DFT results

* NiSr$_2$BaSi$_2$O$_8$ (P$\bar{3}$m1, #164): CAM-B3LYP volume 13.1 Å³ per atom
* Ti-Ag compound TiAg$_3$ (P6$_3$/mmc, #194): PET-OMat-S (machine-learned potential) formation energy 0.12 eV per atom
* calcium thallium iodide (CaTl$_2$I$_4$) (C2/m, #12): DFT-PBEsol volume 40.1 Å³ per atom
* kotulskite (PdTe) (P6$_3$/mmc, #194), under biaxial strain of -0.5% in the (0001) plane: WC density of states within about 0.2 eV of the Fermi level 0.524 states/eV per atom, mean Fermi velocity 5.730 10⁵ m/s
* CO2 (Pa-3), at 2 GPa: PET-OMAD-S+D3(BJ) (machine-learned potential) (remark: without LO-TO splitting) highest zone-center phonon frequency 2383 cm⁻¹ [experiment: CO2 (alpha-CO2 (cubic), Pa-3): highest zone-centre phonon = 2344 cm⁻¹ (film, 65 K, infrared transmission spectroscopy)]
* zirconium titanium nickel silicide (ZrTi$_2$Ni$_3$Si$_3$) (P3m1, #156): PET-OMat-S (machine-learned potential) bulk modulus 159 GPa
* CrAlO$_2$Cl$_2$ (Pmm2, #25): DD-RSH-CAM largest spin moment on one atom 2.651 μB
* yttrium indium nitride (Y$_2$InN) (R$\bar{3}$m, #166): SevenNet-l3i5 (machine-learned potential) (remark: without LO-TO splitting) highest zone-center phonon frequency 292 cm⁻¹
* Li2PbSSe2 (Cmc21): optB88-vdW hole mass (harmonic mean over directions) 2.077 m_e
* rhombohedral MoRb3O3F3 (#146): CHGNet 0.3.0+D3(BJ) (machine-learned potential) volume 19.2 Å³ per atom
* Mg4LaSi3 (P4/mmm), on the lattice of Mg4LaGa3: DFT-PBEsol resistivity from phonons at 300 K (in the basal plane) 49.42 μΩ cm, resistivity from phonons at 300 K (along c) 21.53 μΩ cm, electron-phonon coupling constant λ 0.265, electrons' mean free path at 300 K 8.690 nm
* Y-Ti compound YTi$_3$ (Cmcm, #63): DFT-r2SCAN density of states within about 0.2 eV of the Fermi level 0.938 states/eV per atom
* Ba4CaSe5 (I4/mmm), on the lattice of Ba4CaTe5: DFT-r2SCAN mean distance to the nearest neighbour 3.309 Å, mean distance from the Se site to its 6 nearest neighbours 3.476 Å
* GeSSe (P2$_1$/m, #11): rVV10 (remark: without LO-TO splitting) highest zone-center phonon frequency 317 cm⁻¹
* barium palladium tin silicide (BaPdSnSi$_2$) (I4mm, #107): DFT-PBEsol (remark: without LO-TO splitting) highest zone-center phonon frequency 279 cm⁻¹
* Nb-Pd compound NbPd$_2$ (Cmcm, #63): vdW-DF-C09 density of states within about 0.2 eV of the Fermi level 0.856 states/eV per atom
* indium aluminum nitride (InAl$_6$N$_7$) (R3m, #160), under uniaxial strain of +0.5% in the [0001] direction: DFT-r2SCAN (remark: without LO-TO splitting) highest zone-center phonon frequency 880 cm⁻¹
* Ga$_3$In$_2$BAs$_6$ (Pmm2, #25): PET-MAD-S 1.6 (machine-learned potential) formation energy -0.24 eV per atom
* Ru-Al compound Ru$_2$Al$_7$ (P$\bar{3}$1m, #162): PET-OMat-S (machine-learned potential) formation energy -0.24 eV per atom
* Ba2AuCu (R3m), +2.4% uniaxial strain along [1-100]: DFT-r2SCAN (remark: without LO-TO splitting) highest zone-center phonon frequency 131 cm⁻¹
* ordered MgSiP$_{0.5}$Sb$_{0.5}$As (C2, #5), under biaxial strain of -3% in the (001) plane: DFT-r2SCAN (remark: doubtful) mean electronic relative permittivity 9.324, long-wavelength refractive index (mean over directions) 3.054
* ordered Mg$_{1.5}$Zn$_{0.5}$PtSi (P3m1, #156): DFT-PBEsol (remark: without LO-TO splitting) highest zone-center phonon frequency 342 cm⁻¹
* Li$_2$SiF$_6$ (P$\bar{3}$1m, #162): DFT-r2SCAN volume 8.9 Å³ per atom
* Zr-Ir compound Zr$_5$Ir (Cmmm, #65): DFT-r2SCAN lowest optical phonon at the zone centre (negative if imaginary) 47.36 cm⁻¹
* Al$_2$BeSiN$_4$ (I$\bar{4}$2m, #121): DFT (LDA) volume 9.3 Å³ per atom
* yttrium indium arsenide (YIn$_4$As$_5$) (I$\bar{4}$m2, #119): DFT-r2SCAN volume 29.6 Å³ per atom
* D022 Ni$_3$Nb: WC density of states within about 0.2 eV of the Fermi level 0.422 states/eV per atom, mean Fermi velocity 3.998 10⁵ m/s
* HgNa$_2$SiS$_2$Se$_2$ (Fmm2, #42): DFT-r2SCAN lowest optical phonon at the zone centre (negative if imaginary) 27.37 cm⁻¹
* antiperovskite AlGd$_3$C, under biaxial strain of -2.4% in the (001) plane: DFT (LDA) density of states within about 0.2 eV of the Fermi level 0.538 states/eV per atom, spin polarisation near the Fermi level -18.62 %, largest spin moment on one atom 6.937 μB
* CaY2Te3 (P-3m1): DFT-PBEsol resistivity times mean free path, ρλ (in the basal plane) 20.44 10⁻¹⁶ Ω m², resistivity times mean free path, ρλ (along c) 76.97 10⁻¹⁶ Ω m², Poisson's ratio (Hill average) 0.312, longitudinal speed of sound in a polycrystal 3.924 km/s, transverse speed of sound in a polycrystal 2.050 km/s, elastic Debye temperature 222.4 K
* PdCs$_2$Br$_3$Cl (Amm2, #38): DFT-PBEsol theoretical smallest direct gap 1.498 eV
* W-Cu compound WCu$_5$ (Cmmm, #65): DFT-r2SCAN formation energy 0.34 eV per atom